Computed values

| Compound | Space group | Case | lab value | Method | Remark | Result |
|---|---|---|---|---|---|---|
| hexagonal Sc₃Cu₄Si₂ | P6̄2m | - | - | GGA-PBEsol | - | lowest Γ-point phonon frequency excluding acoustic modes (imaginary reported as negative) 132.1 cm⁻¹; phonon-limited in-plane resistivity ρab at 300 K 27.59 μΩ-cm; c-axis ρe-ph at 300 K 15.18 μΩ-cm; electron-phonon interaction constant lambda 0.275; average distance an electron travels between collisions at 300 K 6.766 nm |
| monoclinic W₂TiC₂Si | Cm | - | - | GGA-PBEsol | without LO-TO splitting | maximum zone-center phonon frequency (no LO-TO splitting) 666 cm⁻¹ |
| hexagonal CuAl | P6/mmm | - | CuAl (C2/m): volume = 14.03 Å³/atom (diffraction) | SCAN | - | volume 14.5 Å^3/atom |
| monoclinic Na₂HgSiS₃Te | Cm | - | - | GGA-PBEsol | - | volume 24.9 Å^3/atom |
| tetragonal ZrIr₂In | P4/mmm | - | - | MACE-MPA-0 (machine-learned potential) | - | enthalpy of formation -0.54 eV atom⁻¹ |
| monoclinic KAgZnS₂ | P2/c | on the lattice of KAgCdS2 | - | GGA-PBEsol | without LO-TO splitting | maximum zone-center phonon frequency (no LO-TO splitting) 352 cm⁻¹ |
| monoclinic La₂Ti₂O₇ | C2/m | - | - | r²SCAN | doubtful | orientationally averaged effective hole mass (harmonic average) 1.615 m_0 |
| TiHfCN | Pmm2 | - | - | TM | - | computed band gap 0.00 eV |
| monoclinic BaSrBi₂O₂Se₃ | Cm | - | - | LAK | - | computed band gap 1.87 eV |
| trigonal RbCdAlBr₆ | P312 | - | - | r²SCAN-L | - | volume 34.2 Å^3/atom |
| tetragonal SiO₂ | I4̄2d | +3% uniaxial strain along [110], other dimensions held | unstrained SiO2 (phase not stated): electronic permittivity = 2.37; unstrained SiO2 (quartz, P3121): refractive index = 1.55 (visible range) | r²SCAN | - | lowest Γ-point phonon frequency excluding acoustic modes (imaginary reported as negative) 121.3 cm⁻¹; ε∞ (isotropic average) 2.120; static refractive index n(0) averaged over directions 1.456 |
| orthorhombic SnO₂ | Pbca | +1% biaxial strain in the (001) plane | - | CAM-B3LYP | - | ΔE vs. the undeformed cell 2.294 meV per atom; average in-plane normal stress (+ tensile, − compressive) 3.278 GPa |
| rhombohedral CsFeF₆ | R3̄m | - | - | DFT-LDA | - | highest spin magnetic moment among all atomic sites 2.235 Bohr magnetons |
| IrPt | Pm-3m | - | - | DFT-LDA | - | enthalpy of formation 0.43 eV atom⁻¹ |
| rhombohedral Sr₃Bi₂O₄Te₂ | R3̄m | - | - | r²SCAN+D3(BJ) | - | orientationally averaged effective hole mass (harmonic average) 0.256 m_0 |
| orthorhombic GaAlB₂P₄ | Amm2 | - | - | HSE | - | lowest Γ-point phonon frequency excluding acoustic modes (imaginary reported as negative) 112.8 cm⁻¹ |
| orthorhombic CsAuZnSe₂ | Cmme | - | - | r²SCAN+D4 | - | orientationally averaged effective hole mass (harmonic average) 0.717 m_0 |
| monoclinic YAuSO | Cm | - | - | RPA@r²SCAN | doubtful: it includes the strain energy of another functional's geometry | alloy formation enthalpy from the R3̄m parent compounds YAuO₂ and YAuS₂ 29.74 meV per atom |
| zinc-blende ZnSe | F-43m | -2% biaxial strain in the (110) plane | - | GGA-PBEsol | - | ΔE vs. the undeformed cell 7.225 meV per atom; average in-plane normal stress (+ tensile, − compressive) -2.447 GPa |
| rhombohedral Na₂TiTeO₆ | R3 | -2.4% biaxial strain in the (0001) plane, other dimensions held | - | HSE | - | lowest Γ-point phonon frequency excluding acoustic modes (imaginary reported as negative) 167.0 cm⁻¹ |
| orthorhombic CoMn₃B₂ | Fmm2 | - | - | HSE | - | computed band gap 0.00 eV |
| tetragonal VNbCN | P4/nmm | - | - | r²SCAN | - | volume 10.0 Å^3/atom |
| hexagonal NbCu₂Al | P6₃/mmc | - | - | HISS | - | computed band gap 0.00 eV |
| monoclinic KNaIn₂Br₄ | P2/m | - | - | PET-OMAD-S (machine-learned potential) | - | isotropic shear modulus μ (Hill approximation) 8.10 GPa; aggregate Young's modulus Y (VRH) 21.18 GPa; highest Gamma-point phonon wavenumber of the calculated cell 140.2 cm⁻¹; VRH Poisson's ratio 0.307; longitudinal sound velocity vl (polycrystalline) 2.744 km/s; vt (polycrystal) 1.447 km/s |
| MgPt2Al | P4/mmm | - | - | r²SCAN | - | bulk resistivity at room temperature 4.3 μΩ-cm |
| tetragonal CaAuZn₂Pb | I4mm | - | - | MACE-MPA-0 (machine-learned potential) | - | isotropic shear modulus μ (Hill approximation) 10.29 GPa; aggregate Young's modulus Y (VRH) 28.38 GPa; elastic stiffness coefficient c11 43.22 GPa; elastic stiffness coefficient c12 34.72 GPa; elastic stiffness coefficient c13 35.49 GPa; elastic stiffness coefficient c33 58.30 GPa |
| orthorhombic Au₃Ag | Cmmm | - | - | GGA-PBEsol | - | volume 16.9 Å^3/atom |
| tetragonal Ti₃Ni₂Ga | P4/mmm | on the lattice of Sc3Ni2Ga | - | HISS | - | DOS near EF (about ±0.2 eV) 0.371 states/eV per atom; spin polarization ratio near the Fermi energy 20.28 %; highest spin magnetic moment among all atomic sites 1.202 Bohr magnetons |
| trigonal Ga₄In₂As₅Sb | P3m1 | - | - | GGA-PBEsol | - | volume 25.4 Å^3/atom |
| rhombohedral Sn₅S₂Se₂Te | R3m | +2.4% biaxial strain in the (10-10) plane | - | HSE03 | doubtful: the gap is so narrow that the bands may be crossed or inverted | computed band gap 0.08 eV |
| trigonal SrZn₂F₆ | P3̄1m | - | - | optB88-vdW | - | computed band gap 4.63 eV |
| Zr3Pd | Pm-3n | - | - | HSE | - | computed band gap 0.00 eV |